Calculated properties

Zr-Mo compound Zr₇Mo (P4/mmm) by DFT-HSE06 => volume 21.9 Å^3/atom
Ca4PdZn (P4/mmm) by DFT-PBEsol => volume 28.0 Å^3/atom
Y-Ga compound YGa₃ (Pm3̄m) by DFT (LDA) => volume 18.0 Å^3/atom
ScTiCuGa (P4mm) by MACE-MPA-0 (machine-learned potential) (remark: doubtful: it relaxed to a cell whose proportions differ from the given one's by over 8%) => volume 16.5 Å^3/atom
RbCd4P2As (R-3m) by DFT-HSE06 => volume 26.2 Å^3/atom
ordered In₀.₆Ga₀.₂Al₀.₂As (R3m) by vdW-DF3-opt2 => volume 26.6 Å^3/atom
Ca-Y-Cu-Ga compound CaYCuGa (F4̄3m) by r2SCAN+rVV10 => volume 22.1 Å^3/atom
Ni-Ag compound NiAg₅ (Cmmm) by DFT-r2SCAN => volume 16.1 Å^3/atom
ordered Zn₀.₅Cd₀.₅SnP₁.₅As₀.₅ (P1), -1% biaxial strain parallel to (001) by MACE-MPA-0 (machine-learned potential) => volume 25.2 Å^3/atom
GaAl2SbP2 (Cm) by PET-MAD-S 1.6 (machine-learned potential) => volume 23.0 Å^3/atom
Ca₃SeC₃ (P6̄m2) by DFT-HSE06 => volume 19.0 Å^3/atom
Ga₄N₃As (Cm) by r2SCAN+SOC => volume 13.9 Å^3/atom
Pd-Au-Sn compound PdAuSn (I4mm) by DFT-r2SCAN => volume 18.3 Å^3/atom
W-V compound WV₂ (I4₁/amd) by SevenNet-0 (machine-learned potential) => volume 14.3 Å^3/atom
InSbS₂ (P4/mmm) by DFT (LDA) => volume 22.5 Å^3/atom
CsPbBr₃ (cesium lead bromide) (R3̄c), -3% biaxial strain parallel to (0001) by DFT-HSE06 => volume 40.8 Å^3/atom [expt.: unstrained CsPbBr3 (Pnma): volume = 39.66 Å³/atom (293 K, diffraction)]
ordered AlP₀.₂₅As₀.₂₅Sb₀.₅ (Cm) by DFT-r2SCAN => volume 25.4 Å^3/atom
ordered CdS₀.₂Se₀.₂Te₀.₆ (R3m), under uniaxial strain of +1.6% in the [0001] direction by DFT-r2SCAN => volume 32.1 Å^3/atom
LiScIrAs (F-43m) by DFT-r2SCAN => volume 14.9 Å^3/atom
Na2PtI6 (R-3) by HSE06+D3(BJ) => volume 32.6 Å^3/atom
V5Ge (Cmmm) by DFT-PBEsol => volume 13.0 Å^3/atom
TiCoGe (titanium cobalt germanide) (P6̄2m) by BEEF-vdW (remark: doubtful) => volume 13.8 Å^3/atom
HfTiSi (P4/nmm) by PET-OMat-S (machine-learned potential) => volume 17.3 Å^3/atom
TiVC (titanium vanadium carbide) (Cmmm) by DFT-r2SCAN => volume 12.0 Å^3/atom